We ran PET-OMAD-S (machine-learned potential) on RbBC [P63/mmc] and found that its modulus of rigidity (Hill average) is 110.7 GPa, its Young's modulus (Voigt–Reuss–Hill average) is 256.7 GPa, its elastic stiffness c11 is 395.3 GPa, its elastic stiffness c12 is 70.82 GPa, its elastic stiffness c13 is -1.68 GPa and its elastic stiffness c33 is 251.8 GPa.
When Fr2Na3Br5 [C2/m] is calculated with PBEsol, the modulus of rigidity (Hill average) is 7.32 GPa, the Young's modulus (Voigt–Reuss–Hill average) is 19.04 GPa, the polycrystalline Poisson's ratio ν (Hill average) is 0.301, the longitudinal wave velocity of the polycrystalline aggregate is 2.437 km/s, the speed of sound (shear waves, polycrystal) is 1.300 km/s and the ΘD (elastic) is 132.1 K.
When orthorhombic La2PtAuZn4 [Amm2] is calculated with SevenNet-l3i5 (machine-learned potential), the modulus of rigidity (Hill average) is 17.94 GPa, the Young's modulus (Voigt–Reuss–Hill average) is 49.86 GPa, the polycrystalline Poisson's ratio ν (Hill average) is 0.390, the longitudinal wave velocity of the polycrystalline aggregate is 3.251 km/s, the speed of sound (shear waves, polycrystal) is 1.381 km/s and the ΘD (elastic) is 169.7 K.
When monoclinic AuAlSe2 [C2/c] is calculated with PET-OMat-S (machine-learned potential), the modulus of rigidity (Hill average) is 25.65 GPa, the Young's modulus (Voigt–Reuss–Hill average) is 66.82 GPa, the maximum zone-centre phonon frequency ω_max of the modelled cell is 354.3 cm^-1, the polycrystalline Poisson's ratio ν (Hill average) is 0.303, the longitudinal wave velocity of the polycrystalline aggregate is 3.618 km/s and the speed of sound (shear waves, polycrystal) is 1.925 km/s.
We ran PBEsol on trigonal NaSrRhF6 [P312] and found that its modulus of rigidity (Hill average) is 20.93 GPa, its Young's modulus (Voigt–Reuss–Hill average) is 56.03 GPa, its elastic stiffness c11 is 82.22 GPa, its elastic stiffness c12 is 47.70 GPa and its elastic stiffness c13 is 48.75 GPa.
When CuSc2CrO6 [C2/m] is calculated with PET-OMat-S (machine-learned potential) (remark: doubtful: it relaxed to a cell whose proportions differ from the given one's by over 8%), the modulus of rigidity (Hill average) is 41.06 GPa, the Young's modulus (Voigt–Reuss–Hill average) is 110.9 GPa, the maximum zone-centre phonon frequency ω_max of the modelled cell is 662.4 cm^-1, the polycrystalline Poisson's ratio ν (Hill average) is 0.350, the longitudinal wave velocity of the polycrystalline aggregate is 6.311 km/s and the speed of sound (shear waves, polycrystal) is 3.028 km/s.
When orthorhombic diantimony tritelluride (Sb2Te3) [Fdd2] is calculated with PBEsol (remark: doubtful: it relaxed to a cell whose proportions differ from the given one's by over 8%), the modulus of rigidity (Hill average) is 13.15 GPa, the Young's modulus (Voigt–Reuss–Hill average) is 33.34 GPa, the polycrystalline Poisson's ratio ν (Hill average) is 0.268, the longitudinal wave velocity of the polycrystalline aggregate is 2.524 km/s, the speed of sound (shear waves, polycrystal) is 1.421 km/s and the ΘD (elastic) is 148.4 K. In experiments on Sb2Te3 (R-3m), the shear modulus is 18 GPa (polycrystal, 300 K, resonant ultrasound), the Young's modulus is 45 GPa (polycrystal, 300 K, resonant ultrasound), the longitudinal speed of sound is 2.95 km/s (polycrystal, 300 K, resonant ultrasound), the transverse speed of sound is 1.75 km/s (polycrystal, 300 K, resonant ultrasound) and the Debye temperature is 160 K (approximate value).
When tetragonal CuInGa4S8 [P-42m] is calculated with PBEsol, the modulus of rigidity (Hill average) is 26.83 GPa, the Young's modulus (Voigt–Reuss–Hill average) is 67.74 GPa, the elastic stiffness c11 is 73.52 GPa, the elastic stiffness c12 is 48.85 GPa and the elastic stiffness c13 is 30.69 GPa.
When cubic ScLaZnIn [F-43m] is calculated with MACE-MPA-0 (machine-learned potential), the modulus of rigidity (Hill average) is 20.63 GPa, the Young's modulus (Voigt–Reuss–Hill average) is 55.00 GPa, the elastic stiffness c11 is 70.94 GPa, the elastic stiffness c12 is 46.79 GPa, the elastic stiffness c44 is 29.53 GPa and the polycrystalline Poisson's ratio ν (Hill average) is 0.333.
We ran PBEsol on CdFe2SiP [I4mm] and found that its modulus of rigidity (Hill average) is 41.32 GPa, its Young's modulus (Voigt–Reuss–Hill average) is 114.5 GPa, its elastic stiffness c11 is 214.2 GPa, its elastic stiffness c12 is 184.1 GPa, its elastic stiffness c13 is 109.0 GPa and its elastic stiffness c33 is 273.6 GPa.
When trigonal SrV2PdSe8 [P-3] is calculated with LDA+U, the modulus of rigidity (Hill average) is 15.32 GPa, the Young's modulus (Voigt–Reuss–Hill average) is 41.56 GPa, the elastic stiffness c11 is 65.10 GPa, the elastic stiffness c12 is 39.50 GPa and the elastic stiffness c13 is 39.43 GPa.
We ran PET-OMat-S (machine-learned potential) on TaRuIrCo [Pmmm] and found that its modulus of rigidity (Hill average) is 143.1 GPa, its Young's modulus (Voigt–Reuss–Hill average) is 363.7 GPa, its polycrystalline Poisson's ratio ν (Hill average) is 0.271, its longitudinal wave velocity of the polycrystalline aggregate is 5.376 km/s, its speed of sound (shear waves, polycrystal) is 3.012 km/s and its ΘD (elastic) is 413.8 K.
We ran PET-MAD-S 1.6 (machine-learned potential) on orthorhombic TaVGe2Si2 [Amm2] and found that its modulus of rigidity (Hill average) is 120.8 GPa, its Young's modulus (Voigt–Reuss–Hill average) is 286.7 GPa, its polycrystalline Poisson's ratio ν (Hill average) is 0.186, its longitudinal wave velocity of the polycrystalline aggregate is 6.126 km/s, its speed of sound (shear waves, polycrystal) is 3.804 km/s and its ΘD (elastic) is 513.6 K.
When monoclinic Ba2CaSiO [C2/m] is calculated with r2SCAN, the modulus of rigidity (Hill average) is 25.94 GPa, the Young's modulus (Voigt–Reuss–Hill average) is 64.82 GPa, the maximum zone-centre phonon frequency ω_max of the modelled cell is 331.7 cm^-1, the mixing energy relative to Ca3SiO and Ba3SiO in the Imma structure is 72.27 meV atom⁻¹, the polycrystalline Poisson's ratio ν (Hill average) is 0.249 and the longitudinal wave velocity of the polycrystalline aggregate is 4.253 km/s.
We ran rigid-ion Morse (force field) on monoclinic BaSr2NiO4 [C2/c] and found that its modulus of rigidity (Hill average) is 29.47 GPa, its Young's modulus (Voigt–Reuss–Hill average) is 77.05 GPa, its maximum zone-centre phonon frequency ω_max of the modelled cell is 659.7 cm^-1, its mixing energy relative to Ba3NiO4 and Sr3NiO4 in the R-3c structure is 11.80 meV atom⁻¹, its polycrystalline Poisson's ratio ν (Hill average) is 0.307 and its longitudinal wave velocity of the polycrystalline aggregate is 4.467 km/s.
We ran PET-OMAD-S (machine-learned potential) on Hg5Se3Te2 [C2/m] and found that its modulus of rigidity (Hill average) is 21.58 GPa, its Young's modulus (Voigt–Reuss–Hill average) is 57.26 GPa, its polycrystalline Poisson's ratio ν (Hill average) is 0.327, its longitudinal wave velocity of the polycrystalline aggregate is 2.877 km/s, its speed of sound (shear waves, polycrystal) is 1.459 km/s and its ΘD (elastic) is 167.7 K.
We ran PET-OMAD-S (machine-learned potential) on cubic CaPdAu4 [F-43m] and found that its modulus of rigidity (Hill average) is 42.51 GPa, its Young's modulus (Voigt–Reuss–Hill average) is 114.6 GPa, its elastic stiffness c11 is 167.7 GPa, its elastic stiffness c12 is 104.2 GPa, its elastic stiffness c44 is 51.71 GPa and its polycrystalline Poisson's ratio ν (Hill average) is 0.348.
We ran PBEsol on PtAs2 [C2/c] and found that its modulus of rigidity (Hill average) is 52.75 GPa, its Young's modulus (Voigt–Reuss–Hill average) is 135.3 GPa, its polycrystalline Poisson's ratio ν (Hill average) is 0.282, its longitudinal wave velocity of the polycrystalline aggregate is 4.223 km/s and its speed of sound (shear waves, polycrystal) is 2.326 km/s.
When hexagonal LaRu [P63/mmc] is calculated with MACE-MPA-0 (machine-learned potential), the modulus of rigidity (Hill average) is 16.78 GPa, the Young's modulus (Voigt–Reuss–Hill average) is 47.02 GPa, the elastic stiffness c11 is 84.11 GPa, the elastic stiffness c12 is 59.57 GPa, the elastic stiffness c13 is 80.49 GPa and the elastic stiffness c33 is 178.0 GPa.
When ScGaN2 [P-3m1] is calculated with PBEsol, the modulus of rigidity (Hill average) is 133.2 GPa, the Young's modulus (Voigt–Reuss–Hill average) is 331.8 GPa, the elastic stiffness c11 is 427.9 GPa, the elastic stiffness c12 is 127.0 GPa and the elastic stiffness c13 is 96.70 GPa.
When tetragonal NbWMo2 [P4/mmm] is calculated with MACE-MPA-0 (machine-learned potential), the modulus of rigidity (Hill average) is 118.3 GPa, the Young's modulus (Voigt–Reuss–Hill average) is 313.5 GPa, the elastic stiffness c11 is 444.9 GPa, the elastic stiffness c12 is 269.5 GPa, the elastic stiffness c13 is 180.3 GPa and the elastic stiffness c33 is 539.3 GPa.
We ran PBEsol on monoclinic Pb2Sn2S3Se [Cm] and found that its modulus of rigidity (Hill average) is 32.44 GPa, its Young's modulus (Voigt–Reuss–Hill average) is 82.03 GPa, its polycrystalline Poisson's ratio ν (Hill average) is 0.264, its longitudinal wave velocity of the polycrystalline aggregate is 3.865 km/s, its speed of sound (shear waves, polycrystal) is 2.187 km/s and its ΘD (elastic) is 246.6 K.
When cubic Rb2CaMgF6 [Fm-3m] is calculated with PBEsol, the modulus of rigidity (Hill average) is 35.25 GPa, the Young's modulus (Voigt–Reuss–Hill average) is 88.86 GPa, the elastic stiffness c11 is 121.5 GPa, the elastic stiffness c12 is 31.90 GPa and the elastic stiffness c44 is 30.02 GPa.
When Cu2HgBr3I [P1] is calculated with PET-OMAD-S (machine-learned potential), the modulus of rigidity (Hill average) is 7.43 GPa, the Young's modulus (Voigt–Reuss–Hill average) is 19.62 GPa, the polycrystalline Poisson's ratio ν (Hill average) is 0.321, the longitudinal wave velocity of the polycrystalline aggregate is 2.196 km/s, the speed of sound (shear waves, polycrystal) is 1.128 km/s and the ΘD (elastic) is 123.5 K.